Crystal, Space group, System, Functional, Remark, Result, experiment
Mn₂Ge, P6₃/mmc, -, SevenNet-0 (machine-learned potential), -, V/N 12.8 Å³/atom, -
CaSn4Se5, Immm, "neutral Sn vacancy (site 2 of 2), 30-atom cell", HSE06, -, calculated width of the largest electronic gap close to E_F 0.619 eV; calculated HOMO-LUMO gap 0.000 eV, -
Ba₂MgAu₆Si, R3̄m, "(112̄0)-oriented surface, 10.1 Å thin film", r2SCAN, -, mean nearest-neighbour (NN) spacing 2.675 Å; z_max − z_min of the slab's atomic positions 9.479 Å; shortest interatomic distance 2.406 Å, -
LaScTa2O8, P2, -, HSE06, -, mean interatomic distance between lanthanum and its 8 nearest neighbouring atoms 2.524 Å; mean interatomic distance between scandium and its 8 nearest neighbouring atoms 2.413 Å, -
HfSnS4, Pmc21, "sheet, 1 layer", vdW-DF-cx, doubtful: it includes the strain energy of another functional's geometry, ΔH_f -1.04 eV per atom, -
rock-salt KBr, Fm-3m, "(001) surface, 13.1 Å film", r2SCAN, -, E_surf 0.13 J/m^2, -
MgCd5S2Se4, R3, "P substituting for Se (next to 3 Cd and 1 Mg), 1 in 8", HSE06, -, cell parameter a 7.379 Å; lattice parameter c 20.68 Å; average distance from the dopant site to its 4 nearest neighbors 2.564 Å; relative change in volume per atom -0.762 %, -
ordered Hf₀.₅Zr₀.₅Zn₂, -, "(100) film, t_film ≈ 8 Å, surface ∥ parent {11-20}_hex", optB88-vdW, -, average DOS within approximately ±0.2 eV of the Fermi level 1.029 states/eV per atom, -
Li2ZrO3, Cmmm, "(100) surface, 10.5 Å film", r2SCAN, -, calculated energy gap 3.05 eV, "bulk Li2ZrO3 (C2/c): smallest direct gap 5.5 eV (powder, UV-vis diffuse reflectance)"
HfAlC₂, P4/mmm, "neutral aluminum-on-hafnium antisite, periodic cell with 32 atoms", PBEsol, -, average DOS within approximately ±0.4 eV of the Fermi level 0.516 states/eV per atom, -
Zr2VSe6, R-3, -, r2SCAN+D3(BJ)+SOC, -, calculated energy gap 0.00 eV, -
L12 NbRu₃, Pm3̄m, "ruthenium-site aluminum, site fraction 1/24", PBEsol, -, average DOS within approximately ±0.4 eV of the Fermi level 1.033 states/eV per atom, -
Nb₆C₅N, P3̄1m, "(101̄0)-oriented surface, 13.8 Å thin film", r2SCAN, -, mean nearest-neighbour (NN) spacing 2.173 Å; z_max − z_min of the slab's atomic positions 12.21 Å; shortest interatomic distance 2.028 Å, -
Sr2Au4ZnGe3, P-4m2, -, r2SCAN, -, cell parameter a 4.489 Å; lattice parameter c 10.57 Å, -
ScFeCo₂C, P4/mmm, "cobalt-site nickel, site fraction 1/12", PBEsol, -, substitution energy 0.05 eV, -
LiNbO3-type magnesium metatitanate, R3c, "oxygen-site hydrogen, site fraction 1/24", SCAN+rVV10, -, total magnetic moment per cell 1 Bohr magnetons; maximum spin magnetic moment on a single atom 0.763 Bohr magnetons, -
PdCuSn, I4/mmm, "(001)-oriented surface, 20.3 Å thin film", PBEsol+DMFT, -, calculated energy gap 0.00 eV, -
TiRuSi, Pnma, "(010)-oriented surface, 5.9 Å thin film", HSE06, -, average DOS within approximately ±0.2 eV of the Fermi level 0.491 states/eV per atom, -
Co5Cu2, Immm, -, BEEF-vdW, -, average DOS within approximately ±0.2 eV of the Fermi level 1.092 states/eV per atom; spin polarisation of the electronic states near the Fermi level -72.09 %; maximum spin magnetic moment on a single atom 1.662 Bohr magnetons, -
ReSTe, P1̄, "sheet, 1-layer slab", revTPSS, -, calculated minimum direct energy gap 1.059 eV, -
MnFe2Ni2, R-3m, -, MEAM (force field), -, c44 46.72 GPa; ν_VRH 0.338; aggregate compressional wave velocity V_P 5.457 km s⁻¹; isotropic aggregate V_S 2.700 km s⁻¹; Debye temperature from elastic constants 399.0 K, -
La4Sc, -, "(110) film, about 8 Å thick ({100} on the underlying cubic axes)", HSE06, -, calculated energy gap 0.00 eV, -
BaLaAgS₃, P2₁/m, -, BLYP, -, harmonic mean of the directional hole effective masses 0.733 m₀, -
Ta₃MoSi₂, Fmm2, -, rev-vdW-DF2, -, calculated energy gap 0.00 eV, -